DFT results

## LaSn6Ru3IrTe6 (R-3)
r2SCAN meta-GGA results
volume: 24.6 Å³ per atom

## columbite-type MgV2O6 (Pbcn)
HSE06 hybrid DFT results
volume: 10.0 Å³ per atom
measured: MgV2O6 (C2/m): volume 11.28 Å³/atom (diffraction)

## tantalum beryllium boride TaBeB (I-4m2, tetragonal)
r2SCAN meta-GGA results
volume: 9.9 Å³ per atom

## ThN2 (Pa-3)
r2SCAN meta-GGA results
volume: 14.9 Å³ per atom

## barium indium telluride BaIn2Te2 (R-3m, rhombohedral)
rev-vdW-DF2 results
volume: 36.7 Å³ per atom

## macedonite (PTO)
HSE06 hybrid DFT results
volume: 13.6 Å³ per atom
measured: volume 12.67 Å³/atom (158 K, diffraction)

## Tb3PSe2 (Immm, orthorhombic)
r2SCAN meta-GGA results
volume: 23.7 Å³ per atom

## Nb4MoSi2P (I4/mcm, tetragonal)
r2SCAN meta-GGA results
volume: 15.4 Å³ per atom

## Ta2CSe2 (P-3m1, trigonal)
r2SCAN+D4 results
volume: 17.5 Å³ per atom

## lanthanum gallium selenide La5GaSe4 (I4/m, tetragonal)
r2SCAN+rVV10 results
volume: 28.9 Å³ per atom

## LaOs2B2 (Fddd)
r2SCAN meta-GGA results
volume: 15.4 Å³ per atom

## scandium tungsten oxide Sc6WO12 (R-3, rhombohedral)
r2SCAN meta-GGA results
volume: 14.7 Å³ per atom

## lithium selenide Li3Se4 (C2, monoclinic)
r2SCAN+rVV10 results
volume: 21.3 Å³ per atom

## Ge6W8Mo3As6Te5Se2S15 (P3, trigonal)
r2SCAN+rVV10 results
volume: 21.8 Å³ per atom

## SbAsTe3 (C2/m, monoclinic)
r2SCAN+rVV10 results
volume: 31.1 Å³ per atom

## BaCuOSe (Cmme)
r2SCAN meta-GGA results
volume: 21.9 Å³ per atom

## InGa2AlBi2Sb2 (Pmm2)
r2SCAN meta-GGA results
volume: 32.0 Å³ per atom

## intermetallic Pt2Ag2Be (P6_3/mmc, hexagonal)
r2SCAN meta-GGA results
volume: 14.6 Å³ per atom

## ordered Sr1.5Ca0.5MnO4 (P4mm, tetragonal)
r2SCAN+U results
volume: 12.5 Å³ per atom

## Zn3SnGeTe5 (R3m, rhombohedral)
r2SCAN+rVV10 results
volume: 29.0 Å³ per atom

## Be2PN3 (Pnma, orthorhombic)
r2SCAN meta-GGA results
volume: 7.9 Å³ per atom

## Sc4AlN4 (I4/mmm)
r2SCAN meta-GGA results
volume: 11.9 Å³ per atom

## nickel gallium germanide Ni3Ga2Ge (P-6m2, hexagonal)
DFT (PBEsol) results
volume: 13.7 Å³ per atom

## La3TeI7 (P3m1, trigonal)
optB86b-vdW results
volume: 45.3 Å³ per atom